Simulation summary

## Ba2SrTi3O9 (Amm2), -1.5% uniaxial strain along [100]
r²SCAN results
largest Sr–ligand distance in the first coordination shell: 3.011 Å
strain averaged over the two transverse directions: 0.618 %

## RbCoF3 (Pm-3m)
PBEsol results
mean atomic volume: 13.5 Å³/atom

## HfLaNO2 (Pmma, #51)
SCAN results
calculated Eg (direct): 1.716 eV
measured: HfLaNO2 (Pnma): band gap = 3.35 eV

## Ti4STe7 (Pm)
rev-vdW-DF2 results
mean atomic volume: 26.0 Å³/atom

## Li5Sb (R32, #155)
PET-MAD-S 1.6 (machine-learned potential) results
ΔHf: -0.37 eV per atom

## AlTa (P-6m2, #187)
PET-OMat-S (machine-learned potential) results
mean atomic volume: 17.2 Å³/atom

## ZrTiNbN3 (Imm2), -2.25% uniaxial strain along [100]
r²SCAN results
electronic density of states near the Fermi level (within about 0.2 eV): 0.394 states/eV per atom

## FeGa2Te4 (P-42m, #111), +2% (001) biaxial strain
PBEsol results
remark: not the ground state
perpendicular strain ε⊥ along the (001) normal: -2.104 %

## Zn2ScAl3O8 (R-3m), +1.6% biaxial strain in the (0001) plane
PBEsol results
strain energy Es: 5.597 meV atom⁻¹
avg. in-plane stress (+ = tension): 5.683 GPa

## Al3As2N (I-4m2, #119)
PBE results
calculated Eg: 0.18 eV

## ordered Sc0.5In0.5N (P4/mmm, #123), -1% [001] uniaxial strain
PET-MAD-S 1.6 (machine-learned potential) results
strain energy Es: 0.994 meV atom⁻¹
uniaxial stress σ (positive in tension): -2.708 GPa

## ordered Ba0.5Sr0.5TiO3 (P4/mmm, #123), +1.5% (001) biaxial strain
PBEsol results
remark: doubtful
reciprocal of the direction-averaged inverse hole effective mass: 1.143 m_0

## O2Sn (Fd-3m, #227)
PBE+D3 results
calculated Eg (direct): 1.701 eV
measured: O2Sn (tetragonal, P42/mnm): band gap = 3.6 eV

## Na2O2Zn (Ibam, #72)
PBEsol results
calculated Eg (direct): 1.351 eV

## BaAu2 (P6/mmm)
PBE results
remark: doubtful
electronic density of states near the Fermi level (within about 0.2 eV): 0.304 states/eV per atom
Fermi-surface average of vF: 7.003 10⁵ m/s

## TaWSSe3 (P3m1), +0.75% biaxial strain in the (0001) plane
optB88-vdW results
electronic density of states near the Fermi level (within about 0.2 eV): 0.438 states/eV per atom
strain energy Es: 1.658 meV atom⁻¹
avg. in-plane stress (+ = tension): 1.642 GPa

## C2HfNb (P4/mmm, #123)
PBE results
C13: 108.4 GPa
C33: 612.7 GPa
C44: 178.6 GPa
polycrystalline Poisson's ratio ν (Hill average): 0.201
aggregate compressional wave velocity VP: 7.222 km/s
polycrystalline transverse sound velocity: 4.418 km/s

## Al12As8PSb3 (Cm, #8), +1.5% (001) biaxial strain
PET-OMAD-S (machine-learned potential) results
mean atomic volume: 24.5 Å³/atom

## Pb3HfZr2O9 (Cmmm)
SevenNet-0 (machine-learned potential) results
minimum optical phonon frequency ω_min at the Γ point (imaginary modes negative): -132.3 cm⁻¹

## KS3Ta (R3c, #161)
PBE results
remark: doubtful
average ε∞: 10.32
static refractive index n(0) averaged over directions: 3.213

## Hf2N4TaTi (Cmmm, #65)
PBE results
ΔHf: -1.52 eV per atom

## NiRu (R-3m, #166), +3% (0001) biaxial strain
r²SCAN results
electronic density of states near the Fermi level (within about 0.2 eV): 1.260 states/eV per atom
Fermi-surface average of vF: 3.990 10⁵ m/s
strain energy Es: 36.41 meV atom⁻¹
avg. in-plane stress (+ = tension): 15.04 GPa

## WC-type NNb
optB88-vdW results
mean atomic volume: 11.0 Å³/atom
measured: volume = 10.44 Å³/atom (diffraction)

## IrCo2NiGe2 (P-4m2)
PBE results
net spin moment: 0.48 Bohr magnetons per atom